First-principles data

## Cd$_{4}$Zn$_{2}$S$_{3}$Se$_{3}$ (space group P3m1), +4.5% shear strain between [11-20] and [0001]
HSE06@PBE results
theoretical VBM–CBM gap: 1.6 eV

## WMoO6 (space group P4/mmm)
PBE results
theoretical VBM–CBM gap: 0.2 eV

## ScAl$_{3}$O$_{6}$ (space group R-3)
LDA (VWN) results
theoretical VBM–CBM gap: 4.9 eV

## NaOH (caustic soda) (space group R3m)
PBE0@PBE results
theoretical VBM–CBM gap: 6.0 eV

## Fe$_{3}$Co$_{2}$Mn (space group P-3m1)
revPBE results
theoretical VBM–CBM gap: 0.0 eV

## SnSiC$_{2}$ (space group P-4m2), -1.6% uniaxial strain along [100]
HSE06 results
theoretical VBM–CBM gap: 1.8 eV

## Ge$_{2}$SSe (space group R-3m), at 4 GPa
HSE06 results
remark: doubtful: the step to a band edge, which was taken from another method's bands, may not hold here
theoretical VBM–CBM gap: 0.0 eV
expt.: Ge2SSe (alloy, Pnma) at ambient pressure: band gap = 1.38 eV (polarised absorption and photoreflectance)

## Co$_{6}$ZrSiGe$_{5}$ (space group P6mm), +3% biaxial strain in the (0001) plane
PBE results
theoretical VBM–CBM gap: 0.0 eV

## Ba$_{2}$ZrSnO$_{6}$ (space group P4/mmm)
MS2 results
theoretical VBM–CBM gap: 2.7 eV
expt.: BaZr0.5Sn0.5O3 (alloy, Pm-3m): band gap = 4.2 eV (UV-vis diffuse reflectance at room temperature)

## MoNa2O6Ti (space group P4/mmm)
r2SCAN results
theoretical VBM–CBM gap: 0.0 eV

## Ga$_{2}$AlPAs$_{2}$ (space group I-4m2)
PBEsol+D3(BJ) results
theoretical VBM–CBM gap: 1.4 eV

## Fe2Co2Ni (space group C2/m), at 10 GPa
PBEsol results
theoretical VBM–CBM gap: 0.0 eV

## Ge$_{2}$Si (space group P3m1), +3% biaxial strain in the (0001) plane
PBEsol results
theoretical VBM–CBM gap: 0.0 eV

## Cd4Zn4S7Se (space group P3m1)
PBE results
theoretical VBM–CBM gap: 1.1 eV

## WCrGe$_{2}$Si$_{2}$ (space group Amm2), -2% biaxial strain in the (100) plane
r2SCAN results
theoretical VBM–CBM gap: 0.0 eV

## Mg3SeTe2 (space group Imm2), +0.75% biaxial strain in the (010) plane
HSE06@PBE results
theoretical VBM–CBM gap: 2.9 eV

## In$_{4}$Al$_{2}$N$_{5}$P (space group P3m1)
PBE+D3(BJ) results
theoretical VBM–CBM gap: 0.0 eV

## TaNbCN (space group Cm), +2.4% uniaxial strain along [100], other dimensions held
r2SCAN results
theoretical VBM–CBM gap: 0.0 eV

## Ba$_{2}$Si (dibarium silicide) (space group Fm-3m)
PBE results
remark: doubtful: so small a gap may close between the k-points
theoretical VBM–CBM gap: 0.0 eV

## BiSeBr (bismuth selenide bromide) (space group Pnma), on the lattice of BiSeI
HSE06@PBE results
theoretical VBM–CBM gap: 2.1 eV
expt.: unstrained BiSeBr (Pnma): optical gap = 1.54 eV (light polarised E perpendicular to c)

## SnGe$_{2}$Si$_{3}$N$_{8}$ (space group Pm)
HSE06@PBE results
theoretical VBM–CBM gap: 4.0 eV

## Y$_{3}$InN$_{4}$ (space group Pm-3m), on the lattice of Sc3InN4
r2SCAN results
theoretical VBM–CBM gap: 0.9 eV

## Pb3Sn2ZnS6 (space group P4mm)
HSEsol results
theoretical VBM–CBM gap: 0.6 eV

## cubic perovskite lead metastannate (space group Pm-3m)
GW (G₀W₀@PBE) results
theoretical VBM–CBM gap: 2.2 eV
expt.: PbSnO3 (Fd-3m): band gap = 2.8 eV (powder, UV-vis diffuse reflectance)